filled skutterudite SmFe4P12: theory against experiment

Lattice constant a. Calculations give 7.796 Å with DFT (PBE). Experiment gives 7.803 Å (filled skutterudite) and 7.799 Å (X-ray diffraction).